- HgMoO4 in I41/a: rVV10 cell volume per atom 13.5 Å3/atom [lab value: HgMoO4 (C2/c): volume 13.58 Å³/atom (diffraction)]
- CuGaCl4 in I-4: PBEsol (remark: doubtful) hole effective mass (harmonic mean over directions) 4.746 m₀, polycrystalline Poisson's ratio ν (Hill average) 0.195
- MnNi6Zn in P4/mmm: PBEsol cell volume per atom 10.8 Å3/atom
- PuRu2Si2 in Fmmm, +2.4% biaxial strain in the (001) plane: PBEsol (remark: not the ground state) longest center-to-vertex distance in the Pu coordination polyhedron 3.220 angstrom, ε_⊥ (normal to the (001) plane) -2.005 %
- CoPt2Cu3 in Pmmm: PBEsol lowest zone-center optical phonon frequency (negative if imaginary) 67.87 cm-1
- AuAlTi2O6 in P4/mmm: MACE-MPA-0 (machine-learned potential) cell volume per atom 11.1 Å3/atom
- Sn3Sb2Se6 in P-31m: PBEsol calculated band gap 0.00 eV
- Mn2Ti3GaS8 in R-3m: PBEsol (remark: not the ground state; without LO-TO splitting) highest Γ-point phonon frequency 390 cm-1
- CaGdSeS in P4mm: SevenNet-0 (machine-learned potential) (remark: not the ground state) G_Hill 28.45 GPa, Young's modulus (Voigt–Reuss–Hill average) 73.92 GPa, elastic stiffness coefficient c11 97.90 GPa, elastic stiffness coefficient c12 63.06 GPa, elastic stiffness coefficient c13 25.05 GPa, elastic stiffness coefficient c33 130.5 GPa
- KLiTlP in R3m: PBEsol (remark: without LO-TO splitting) highest Γ-point phonon frequency 427 cm-1
- VPdS2 in P-6m2: MACE-MPA-0 (machine-learned potential) lowest zone-center optical phonon frequency (negative if imaginary) 72.13 cm-1
- In2Ge2O7 (indium germanate) in P43212, in the Y2Ge2O7 lattice: r2SCAN ε_s 14.4
- HfSi5N8 in F-43m: SevenNet-0+D3(BJ) (machine-learned potential) cell volume per atom 9.2 Å3/atom
- Ba2AgSbO6 in I4/m, -1.2% uniaxial strain along [001]: revTPSS electron effective mass m* 2.36 m₀
- Zr2FePd in P4/mmm, spin spiral with a rotation angle of 120°: WC (remark: doubtful) largest on-site spin moment 0.919 μB, relative energy ΔE (FM start = 0) 98.12 meV per Fe atom
- MnNi10 in C2/m: PBEsol N(E) within ~0.4 eV of E_F 1.438 states/eV per atom, degree of spin polarisation around E_F -39.38 %, largest on-site spin moment 3.031 μB
- VRuCo2 in P4/mmm: HSE06 calculated band gap 0.00 eV
- tetragonal zinc phosphide, (001) plane strained biaxially by -3%: GW (G₀W₀@r2SCAN) calculated minimum direct band gap 0.747 eV [lab value: unstrained Zn3P2 (P42/nmc): band gap 1.5 eV]
- MnFe2Si in Fm-3m: optPBE-vdW net magnetization 0.75 μB per atom [lab value: saturation moment per atom 0.575 μB (saturation magnetization)]
- Ni2Pt7 in Fmmm: PBEsol N(E) within ~0.2 eV of E_F 1.584 states/eV per atom, degree of spin polarisation around E_F -38.07 %, G_Hill 90.98 GPa, Young's modulus (Voigt–Reuss–Hill average) 245.4 GPa, largest on-site spin moment 0.765 μB, polycrystalline Poisson's ratio ν (Hill average) 0.349
- CuCdZn5O7 in R3m: MACE-MPA-0 (machine-learned potential) G_Hill 30.57 GPa, Young's modulus (Voigt–Reuss–Hill average) 84.45 GPa, elastic stiffness coefficient c11 173.1 GPa, elastic stiffness coefficient c12 93.18 GPa, elastic stiffness coefficient c13 83.74 GPa, elastic stiffness coefficient c33 201.1 GPa
- Y3Co7Ru2 in R-3m: PBEsol E_form -0.13 eV atom⁻¹
- C3H12InN in R3m: M06 calculated band gap 6.41 eV
- In6O3N2 in C2/m: r2SCAN N(E) within ~0.4 eV of E_F 0.225 states/eV per atom